Calculated properties

With LDA, we obtain for rock-salt PbSe in Fm-3m (at 2 GPa) a volume of 26.6 Å³ per atom. As measured, PbSe (Fm-3m) at ambient pressure has a volume of 28.67 Å³/atom (298 K, diffraction). With GGA-PBEsol, we obtain for Ta2O5 in Cmmm a volume of 13.8 Å³ per atom. When Ta2O5 (Pmmm) is measured, the volume is 12.73 Å³/atom (diffraction). With LDA, we obtain for Ga2O2Se in I4/mmm a volume of 13.0 Å³ per atom. Calculations on tetragonal Al3Ag in P4/mmm (-1% biaxial strain in the (001) plane) with GGA-PBEsol yield a volume of 16.0 Å³ per atom. Calculations on W4MoN5 in P-6m2 (-1% biaxial strain in the (0001) plane) with SevenNet-0 (machine-learned potential) yield a volume of 10.3 Å³ per atom. With PET-OMat-S (machine-learned potential), we obtain for trigonal GaIn3N4 in P3m1 a volume of 15.0 Å³ per atom. Calculations on orthorhombic TaFePb2O6 in Pmm2 (+2% biaxial strain in the (010) plane) with GGA-PBE (remark: not the ground state) yield a volume of 13.7 Å³ per atom. Calculations on LiZnP in F-43m (+2% biaxial strain in the (001) plane) with GGA-PBEsol yield a volume of 15.7 Å³ per atom. Experimentally, unstrained LiZnP (F-43m) has a volume of 16.08 Å³/atom (diffraction). With GGA-PBE, we obtain for orthorhombic ZnPdPtCo in Pmm2 a volume of 14.0 Å³ per atom. Calculations on BaSrTi2O6 in R3m (-1% biaxial strain in the (0001) plane) with GGA-PBEsol yield a volume of 12.1 Å³ per atom. With r²SCAN, we obtain for 1T-PdTe2 (+2.4% biaxial strain in the (0001) plane) a volume of 25.6 Å³ per atom. In experiments on unstrained PdTe2 (P-3m1), the volume is 23.90 Å³/atom (113 K, diffraction). With GGA-PBE, we obtain for AlPO4 in P63mc a volume of 18.0 Å³ per atom. In experiments on AlPO4 (P3121), the volume is 12.89 Å³/atom (diffraction). Calculations on monoclinic Al4ZnMgO8 in Cm (+1.5% biaxial strain in the (001) plane) with SevenNet-l3i5 (machine-learned potential) yield a volume of 10.2 Å³ per atom. Calculations on TaMo2N3 in P-3m1 with GGA-PBEsol yield a volume of 10.1 Å³ per atom. Calculations on AuAlSb4O12 in P2/m with PET-MAD-S 1.6 (machine-learned potential) yield a volume of 12.1 Å³ per atom. Calculations on rhombohedral GaInSc2S6 in R3 with r²SCAN yield a volume of 20.9 Å³ per atom.